We ran HSEsol on CrNi3 [Pm-3m] (on the lattice of CrIr3) and found that its calculated band gap is 0.0 eV. When RhCu [Amm2] is calculated with optB86b-vdW, the formation enthalpy is 0.1 eV per atom. When Ca3SbBr3 [Pm-3m] is calculated with TASK, the electron effective mass is 0.46 m_e. We ran LAK on GeCu3 [P63/mmc] and found that its volume is 13 Å^3/atom. We ran DFT-HSE06 on PbSn2ZnSe4 [Cm] and found that its volume is 29 Å^3/atom. We ran DFT-r2SCAN on Si2ClF5 [I4mm] and found that its harmonic average of the effective mass of holes over crystal directions is 3.517 m_e. We ran PET-OMAD-S (machine-learned potential) on YAgGe [P63mc] and found that its formation enthalpy is -0.7 eV per atom. We ran HSE12 on ordered RuAl0.5Ga0.5 [P4/mmm] and found that its second-order elastic constant C13 is 165.1 GPa, its second-order elastic constant C33 is 370.0 GPa, its second-order elastic constant C44 is 131.3 GPa, its Poisson's ratio ν_H in the Hill approximation is 0.284, its longitudinal sound velocity v_l (polycrystalline) is 6.452 km s⁻¹ and its transverse elastic wave velocity in the polycrystal is 3.546 km s⁻¹. We ran DFT (LDA) on BaAl2S2Se2 [Cccm] and found that its volume is 26 Å^3/atom. We ran DFT-HSE06 on Sb3AlNAs3 [Cm] (-1.5% biaxial strain in the (001) plane) and found that its calculated band gap is 0.0 eV. We ran DFT-PBEsol on CsRbCd2As2 [P-3m1] and found that its second-order elastic constant C44 is 12.13 GPa, its Poisson's ratio ν_H in the Hill approximation is 0.245, its longitudinal sound velocity v_l (polycrystalline) is 3.179 km s⁻¹, its transverse elastic wave velocity in the polycrystal is 1.848 km s⁻¹ and its Debye temperature from elastic constants is 190.7 K. When Bi2Sb2S3Se3 [R3m] is calculated with DFT-r2SCAN, the electron effective mass is 0.22 m_e. When Bi2Sb4O8S [P-1] is calculated with DFT-r2SCAN, the volume is 19 Å^3/atom. When PbAs2S4 [R-3m] is calculated with rVV10, the electron effective mass is 0.21 m_e. When B7NP6 [I-4m2] is calculated with GW (G₀W₀@r²SCAN), the calculated band gap is 1.3 eV. We ran DFT-r2SCAN on CoIn2 [P4/mmm] (remark: without LO-TO splitting) and found that its highest phonon wavenumber at q = 0 (without LO–TO splitting) is 230 cm⁻¹. We ran r²SCAN+SOC on YTa3Al8 [R3m] and found that its formation enthalpy is -0.3 eV per atom. We ran DSH on HfZrS3Se [Pm] (+2% uniaxial strain along [001]) and found that its calculated E_g^dir is 1.901 eV. When VCrB2 [Amm2] (at 10 GPa) is calculated with SOGGA11, the near-Fermi-level density of states (DOS, window half-width ≈ 0.2 eV) is 0.588 states/eV per atom and the average Fermi velocity is 3.297 10⁵ m/s. When ZrNbCN [P4/mmm] is calculated with DFT-PBEsol, the resistivity ρ at 300 K is 18 μΩ·cm. We ran PET-OMAD-S (machine-learned potential) on Hg4Zn3Se2Te5 [R3m] (+2.4% biaxial strain in the (11-20) plane, other dimensions held) (remark: without LO-TO splitting) and found that its highest phonon wavenumber at q = 0 (without LO–TO splitting) is 199 cm⁻¹. When delafossite AgInO2 (+2.4% uniaxial strain along [1-100], other dimensions held) is calculated with DFT (LDA), the lowest optical-branch frequency at the BZ center (negative for an imaginary mode) is 79.69 cm⁻¹. We ran DFT-PBEsol on Rb2KIrCl6 [I4/m] (remark: doubtful: the cell is unstable against strain in DFT) and found that its second-order elastic constant C11 is 30.52 GPa, its second-order elastic constant C12 is 20.10 GPa, its second-order elastic constant C13 is 12.29 GPa, its second-order elastic constant C33 is 43.02 GPa and its second-order elastic constant C44 is -18.00 GPa. When ordered Sn0.375Ge0.375Si0.25 [Pmm2] is calculated with PET-OMat-S (machine-learned potential), the formation enthalpy is 0.1 eV per atom. We ran DFT-HSE06 on SrCaMgGa [F-43m] and found that its second-order elastic constant C44 is 28.74 GPa, its Poisson's ratio ν_H in the Hill approximation is 0.224, its longitudinal sound velocity v_l (polycrystalline) is 4.152 km s⁻¹, its transverse elastic wave velocity in the polycrystal is 2.475 km s⁻¹ and its Debye temperature from elastic constants is 262.9 K. We ran DFT-PBEsol on La2Rh3Au [R-3m] (on the lattice of La2Rh3Ni) and found that its near-Fermi-level density of states (DOS, window half-width ≈ 0.2 eV) is 0.609 states/eV per atom, its directionally averaged bare plasma frequency is 4.013 eV, its in-plane Drude plasma frequency is 3.993 eV, its c-axis Drude plasma frequency is 4.053 eV, its orientation-averaged ρλ product is 13.14 10⁻¹⁶ Ω m² and its in-plane ρλ product is 13.08 10⁻¹⁶ Ω m². When PtAgCu3 [R3m] (on the lattice of NiAgCu3) is calculated with DFT-PBEsol, the calculated band gap is 0.0 eV. We ran DFT-HSE06 on Rb2SnCl6 [P-3m1] and found that its calculated band gap is 4.1 eV. In experiments on Rb2SnCl6 (Fm-3m), the optical gap is 4.42 eV (powder, diffuse reflectance). When CsK2Br3 [Immm] is calculated with DFT-PBEsol, the volume is 39 Å^3/atom. We ran SevenNet-l3i5+D3(BJ) (machine-learned potential) on Sc6YGaO12 [R-3] and found that its volume is 12 Å^3/atom. When GaSeCl [P21/m] is calculated with BEEF-vdW, the formation enthalpy is -0.9 eV per atom. When Ga3B4P7 [R3m] is calculated with PET-OMat-S (machine-learned potential), the lowest optical-branch frequency at the BZ center (negative for an imaginary mode) is 58.73 cm⁻¹, the lattice thermal conductivity (κ_xx + κ_yy + κ_zz)/3 at 300 K is 35.23 W/m·K, the lattice thermal conductivity perpendicular to the c axis at 300 K is 42.18 W/m·K, the c-axis component of the lattice thermal conductivity tensor at 300 K is 21.31 W/m·K and the average lattice thermal conductivity of the isotopically pure crystal at 300 K is 37.24 W/m·K.